First-principles data

crystal & symmetry & case & measured & method & remark & result \\
\hline
Hg$_{6}$S$_{2}$Se$_{3}$Te & P3m1, No. 156 & - & - & vdW-DF2 & doubtful: it includes the strain energy of another functional's geometry & heat of formation -0.09 eV/atom \\
Al4HfGeSi2O14 & Cm & - & - & rSCAN & doubtful & orientationally averaged effective hole mass (harmonic average) 3.031 m0 \\
Fe$_{2}$CuNi & R$\bar{3}$m, No. 166 & - & - & SevenNet-0 (machine-learned potential) & - & heat of formation 0.06 eV/atom \\
ordered MoSe$_{0.5}$S$_{1.5}$ & - & nanosheet, +1.2% uniaxial strain along a shortest lattice vector & - & PBEsol & - & in-plane transverse strain -0.276 % \\
TaSi$_{3}$Ge$_{4}$ & P$\bar{4}$3m, No. 215 & - & - & PBEsol & - & heat of formation 0.43 eV/atom \\
Sc12MnCoTe4 & P-62m & +1.5% biaxial strain in the (0001) plane & - & PBEsol & - & out-of-plane strain ε$_{⊥}$ for the (0001) orientation -1.143 % \\
AuMg3 & P63/mmc & on the lattice of AuHg3 & - & LDA (VWN) & doubtful & D(E) averaged from about 0.2 eV below to about 0.2 eV above E$_{F}$ 0.400 states/eV per atom \\
vacancy-ordered double perovskite cesium hexachlorotungstate(IV) & - & - & formation enthalpy = -1446 kJ/mol, or -1.665 eV/atom (298 K, combustion calorimetry) & MACE-MPA-0 (machine-learned potential) & - & heat of formation -1.56 eV/atom \\
Y$_{3}$Pt$_{2}$Ga$_{9}$ & Immm, No. 71 & +1% biaxial strain in the (100) plane & - & PBE & - & a-axis lattice constant 4.187 angstrom; cell length b 10.20 angstrom; unit-cell parameter c 12.46 angstrom; volumetric mass density 8.017 g/cm³; mean NN distance 2.707 angstrom; minimum first-shell distance around Pt 2.576 angstrom \\
BaB$_{2}$S$_{4}$ & Cc, No. 9 & +2.4% biaxial strain in the (100) plane & - & r2SCAN & - & m$_{e}$* 1.11 m0 \\
WMo3Te8 & Imm2 & at 4.5 GPa & - & r2SCAN+rVV10 & - & orientationally averaged effective hole mass (harmonic average) 1.250 m0 \\
TiMoSe2Te2 & P-6m2 & on the lattice of WMoSe2Te2 & - & r2SCAN+rVV10 & - & D(E) averaged from about 0.2 eV below to about 0.2 eV above E$_{F}$ 0.399 states/eV per atom \\
Cd6HgTe7 & R3m & - & - & RPBE & - & calculated E$_{g}$ (direct) 0.362 eV \\
ordered In$_{0.75}$Ga$_{0.25}$Se & P3m1, No. 156 & -1% uniaxial strain along [0001] & - & PBE0@PBE & - & calculated E$_{g}$ (direct) 1.548 eV \\
Cs$_{2}$AgCr$_{3}$F$_{12}$ & R$\bar{3}$m, No. 166 & - & - & PBE+U & - & calculated band gap on the k-point mesh, which may exceed the true gap (0 if below 0.1 eV) 1.73 eV \\
PbZrO$_{3}$ (PZO) & P4mm, No. 99 & +2.4% biaxial strain in the (100) plane & unstrained PbZrO3 (Pbam): volume = 14.27 Å³/atom (100 K, diffraction) & rVV10 & - & cell volume per atom 15.5 Å³/atom \\